crystal & symmetry & case & observed & functional & remark & result \\
\hline
SnGe5N8 & Pm & +2.4% biaxial strain in the (001) plane & - & PBEsol & doubtful & reciprocal of the direction-averaged inverse hole effective mass 1.722 mₑ \\
hexagonal close-packed aluminum & - & relaxed from hcp & Al (Fm-3m): shear modulus = 26 GPa (bulk); Al (fcc, Fm-3m): Young's modulus = 68.9 GPa (298 K) & PBE & - & density of electronic states g(E) within roughly 0.2 eV on either side of the Fermi level 0.430 states/eV per atom; Fermi velocity averaged over the Fermi surface 14.72 10⁵ m/s; isotropic shear modulus μ (Hill approximation) 19.93 GPa; Hill Young's modulus E$_H$ 54.93 GPa; E − E$_{fcc}$ 32.07 meV/atom \\
Bi$_2$S$_3$ (bismuth sulfide) & C2/m, monoclinic & - & Bi2S3 (Pnma): volume = 25.36 Å³/atom (diffraction) & PBE+D3(BJ) & - & cell volume per atom 26.0 Å³ per atom \\
LaGa2 & P6/mmm & on the lattice of YGa2 & unstrained LaGa2 (P6/mmm): band gap = 0 eV (a metal, no gap) & WC & - & calculated E$_{gap}$ 0.00 eV \\
PtCo & R-3m & on the lattice of RuCo & unstrained PtCo (P4/mmm): ordered moment = 1.7 μB (powder, for Co, neutron diffraction) & optB86b-vdW & - & density of electronic states g(E) within roughly 0.4 eV on either side of the Fermi level 1.426 states/eV per atom; maximum local spin moment 1.655 μB \\
cubic perovskite calcium stannate & - & under an applied pressure of 4 GPa & - & PBEsol & - & calculated direct band gap 2.928 eV \\
HfAl$_2$BaO$_6$ & P4/mmm, tetragonal & - & - & PBE & - & cell volume per atom 10.7 Å³ per atom \\
Ge3Si & R-3m & +1% biaxial strain in the (0001) plane & - & PBEsol & - & cell volume per atom 22.4 Å³ per atom \\